First-principles data

Within PBEsol+DMFT, monoclinic TiS2I2 (space group C2/m) is found to have a largest lasting magnetic moment of any d shell in the paramagnetic regime of 0.041 μ_B and a max. instantaneous d moment of 1.461 μ_B. Within r2SCAN+SOC, a (10-10)-oriented surface of hexagonal Rh3Sn (space group P6_3/mmc) (14.5 Å film) is found to have an E_vac − EF of 4.67 eV. A (100)-oriented surface of monoclinic Y2IrNi (space group P2_1/m) (5.2 Å film) was studied in GGA-PBEsol, where its DOS near EF (about ±0.2 eV) equals 0.734 states/eV per atom. Within PET-OMat-S (machine-learned potential), a (100)-oriented surface of tetragonal TaRhNiZn (space group I-4m2) (3.9 Å film) is found to have a surface energy σ of 1.98 J m-2. monoclinic Na2LaSbTe4 (space group P2/m) was studied in RS-DDH, where its calculated largest spacing between adjacent energy levels near the Fermi level equals 1.326 eV and its calculated HOMO-LUMO energy gap ΔEHL equals 1.326 eV. Within HSE12s+SOC, a sheet of Hf2ZrS4Te2 (space group C2/m) (2 layers) is found to have a calculated E_gap of 0.43 eV. Within r²SCAN, a Cd_Ag center (next to 6 Ag and 6 Cu) in rhombohedral NiAg2Cu5 (space group R3m) (12.5% Cd) is found to have a DOS near EF (about ±0.4 eV) of 0.407 states/eV per atom. Within PBEsol+U, cubic BaGd2O4 (space group Fd-3m) is found to have a maximum local spin moment of 6.847 μ_B. monoclinic KMnF3 (space group P2_1/m) was studied in r²SCAN (remark: not the ground state), where its total magnetic moment per atom equals 1.00 μB/atom. Within rev-vdW-DF2, a (110)-oriented surface of tetragonal Nb2MoZn (space group P4/mmm) (11.5 Å film) is found to have an E_vac − EF of 4.98 eV. Within HSE, monoclinic MgZn3SSe3 (space group Cm) is found to have a calculated smallest direct gap of 2.744 eV. Within GGA-PBEsol, a (001)-oriented surface of monoclinic Y3Se2S2 (space group C2/m) (20.4 Å film) is found to have an E_vac − EF of 4.03 eV. monoclinic Tl2Hg3Se4 (space group C2/c) was studied in HSE, where its calculated largest spacing between adjacent energy levels near the Fermi level equals 1.937 eV and its calculated HOMO-LUMO energy gap ΔEHL equals 1.937 eV. Experiment gives Tl2Hg3Se4 (C2/c) an optical gap of 1.57 eV (at an unstated temperature). Within SG4, tetragonal Pt4Pd3Al (space group I4/mmm) is found to have a DOS near EF (about ±0.4 eV) of 0.960 states/eV per atom. N substituting for O (site 2 of 2) in Sc2VAlO6 (space group R3) (4.17% N) was studied in HSE, where its calculated largest spacing between adjacent energy levels near the Fermi level equals 3.008 eV, its calculated HOMO-LUMO energy gap ΔEHL equals 3.008 eV, its net spin magnetization integrated over the cell equals 7 μ_B and its maximum local spin moment equals 1.614 μ_B. Within r²SCAN, B-Ta2O5 is found to have a length of lattice vector a of 12.85 Å, a b-axis length of 4.873 Å, a lattice constant c of 5.542 Å, a calculated density of 8.714 g/cc, a nearest-neighbor distance averaged over all atoms of 1.896 Å and a β (conventional cell) of 103.8 degrees. In experiments on it, a = 12.785, b = 4.854, c = 5.528 Å (X-ray powder diffraction, on the paper's own axes). In experiments on Ta2O5 (tantite), the density is 8.45 g/cm³ (calculated from X-ray cell). Within HSE, Sc substituting for Zn in ZnWO4 (space group P2/c) (1 in 4) is found to have a length of lattice vector a of 4.730 Å, a b-axis length of 5.727 Å, a lattice constant c of 4.952 Å, a mean dopant-site bond length (CN = 6) of 2.115 Å and a volume change per atom of 1.206 %. Within r2SCAN+D3(BJ), orthorhombic Y2ScInN4 (space group Pmm2) is found to have a heat of formation of -1.54 eV atom⁻¹. A (11-20)-oriented surface of rhombohedral BaRh2Zn (space group R3m) (4.4 Å film) was studied in HISS+SOC (remark: doubtful: it includes the strain energy of another functional's geometry), where its surface energy σ equals 1.07 J m-2. Si substituting for Al in Hf2Al (space group I4/mcm) (12.5% Si) was studied in r²SCAN, where its DOS near EF (about ±0.4 eV) equals 0.923 states/eV per atom. hexagonal Hf6PtP2 (space group P-62m) was studied in r²SCAN, where its DOS near EF (about ±0.2 eV) equals 0.556 states/eV per atom. An Au_Ru center (site 2 of 2) in 6H-BaRuO3 (1 in 6) was studied in r²SCAN, where its energy of substitution equals 3.47 eV. KRb2Tl3I6 (space group C2/m) was studied in PET-OMAD-S (machine-learned potential), where its polycrystalline transverse sound velocity equals 1.090 km s⁻¹ and its θD from elastic constants equals 103.4 K. Within r²SCAN, a (11-20)-oriented surface of rhombohedral LaYAsSb (space group R3m) (6.5 Å film) is found to have a VBM depth below vacuum of 3.71 eV.